DFT results

Cu₂BeSiS₄ in I4̄, #82, temperature: 300; r2SCAN; κ_L along the highest-κ direction at room temperature (r2SCAN, BTE): 8.20 W/(m·K); isotropic average of the lattice thermal conductivity tensor at room temperature without isotopic disorder (phonon Boltzmann equation, r2SCAN meta-GGA): 8.05 W/(m·K); proportion of heat-carrying phonon scattering due to four-phonon interactions in an r2SCAN BTE calculation at room temperature: 11 %; phonon mean-free-path at a normalised accumulated thermal conductivity of 0.5 at room temperature (Peierls–Boltzmann equation, r²SCAN): 244.2 nm
BiTaO4 in C2/c; PBEsol; ρ: 9.63 g/cm³; vs measured: BiTaO4 (phase not stated): density 9.149 g/cm³ (from XRD lattice parameters)
pyrite-type PtBi2 in Pa-3; r2SCAN+rVV10; solar absorptance of a flat surface: 36 %; volume-normalized absorption cross-section of a small spherical particle in water, averaged over λ = 400–700 nm: 10.4 μm² per μm³
Cu3VSe4 in P-43m; r2SCAN (remark: without LO-TO splitting); highest optical phonon frequency at Γ: 350 1/cm; vs measured: Cu3VSe4 (P-43m): highest zone-centre phonon 345.8 cm⁻¹ (nanostructure, Raman at 633 nm)
LiHBrCl in Pmn2₁, #31; r2SCAN; enthalpy of formation: -1.1 eV atom⁻¹
LiCu₃Zn₂ in P6̄2m, #189; r2SCAN; net magnetic moment μ: 0.0 Bohr magnetons per atom
ThIrSn in P4/nmm, #129; r2SCAN; largest atom-resolved magnetic moment: 0.47 μ_B; saturation magnetization: 0.14 T; magnitude of the spin polarisation P at the Fermi energy: 20 %; ferromagnetic stabilization energy relative to the lowest competing magnetic order: 15 meV per magnetic atom
NaLiBi₂ in Fm3̄m, #225; r2SCAN+rVV10; enthalpy of formation: -0.3 eV atom⁻¹
LiIrSn in Cmcm, #63; r2SCAN; ρ: 9.80 g/cm³; cohesive energy (E_coh): 4.30 eV atom⁻¹; DOS at E_F: 0.265 per eV per atom
Ga₃Si₂HSe₃ in P3̄m1, #164; r2SCAN+rVV10; E_hull (compound itself excluded from the hull): 17 meV/atom
HfAl₄C₄ in P3̄m1, #164; r2SCAN; enthalpy of formation: -0.4 eV atom⁻¹
Mg₂BeP₂ in P3m1, #156; an independent-particle absorption spectrum (r2SCAN, shifted to HSE06's gap); high-frequency dielectric constant ε_∞ in the independent-particle approximation: 8.06; IPA birefringence Δn(0) in the static limit: 0.213; n(0) (IPA): 2.84; spread in the absorption edge across light polarizations: 0.03 eV; computed optical absorption edge minus bandgap: 1.40 eV
Cd₆As in P4/mmm, #123; r2SCAN+rVV10; volume-normalized absorption cross-section of a small spherical particle in water, averaged over λ = 700–1350 nm: 3.1 μm² per μm³; volume-normalized absorption cross-section of a small spherical particle in water, averaged over λ = 400–700 nm: 12.0 μm² per μm³
K₅Hg₃ in P6₃/mcm, #193; r2SCAN+rVV10; volume: 41 Å^3/atom
Na₂TiN₂ in Ibam, #72; r2SCAN; ρ: 2.76 g/cm³; cohesive energy (E_coh): 4.18 eV atom⁻¹
SrAlSi in P6₃/mmc, #194; PBEsol; computed E_g: 0.0 eV; vs measured: SrAlSi (phase not stated): band gap 0 eV (a metal, no gap)
NbP₃O₁₀ in P2₁, #4; r2SCAN, of the electrons alone, at long wavelengths; index of refraction: 1.643; birefringence δ: 0.047
RbReO4 in P21/c; r2SCAN; net magnetic moment μ: 0.0 Bohr magnetons per atom
CsCu4Se3 in P4/mmm; r2SCAN; enthalpy of formation: -0.5 eV atom⁻¹
AgO in Fm-3m; r2SCAN, from the Fermi surface; ⟨ω_p⟩: 6.81 eV
ZrSn₂S₆ in C2/m, #12; HSE06; computed smallest direct gap: 1.88 eV
SnO(SO₄) in C2/c, #15; r2SCAN+rVV10; volume: 13 Å^3/atom
K₂AgCl₃ in Imm2, #44; r2SCAN+rVV10; ρ: 3.04 g/cm³; cohesive energy (E_coh): 3.21 eV atom⁻¹
TiGaAl in I4₁/amd, #141; r2SCAN, for the best-conducting or the mean polarisation (remark: above a zero of ε1 at 0.99 eV that is too damped to count); lowest plasmon energy for the electric field along the most conductive direction or averaged over directions: 16.27 eV
Ca₂PtCd in Fm3̄m, #225; r2SCAN; volume: 24 Å^3/atom
LuIn2F9 in C2/c; r2SCAN; ρ: 4.15 g/cm³; E_hull (compound itself excluded from the hull): 40 meV/atom; cohesive energy (E_coh): 4.68 eV atom⁻¹
ScNb₃O₆ in P6₃22, #182; r2SCAN; enthalpy of formation: -2.9 eV atom⁻¹
monoclinic hafnium tetrafluoride; r2SCAN; enthalpy of formation: -4.1 eV atom⁻¹; vs measured: formation enthalpy -461.4 kcal/mol (monoclinic, 298 K)
Cu2MgGeTe4 in Pmn21; r2SCAN+rVV10; net magnetic moment μ: 0.0 Bohr magnetons per atom
Cu3Te2Se in Pmm2; r2SCAN+rVV10; enthalpy of formation: -0.1 eV atom⁻¹
silicon dibromide in Pnma, #62; optB86b-vdW; enthalpy of formation: -0.6 eV atom⁻¹
chalcopyrite AgAlSe2 in I-42d; HSE06; computed E_g: 2.3 eV; vs measured: band gap 2.55 eV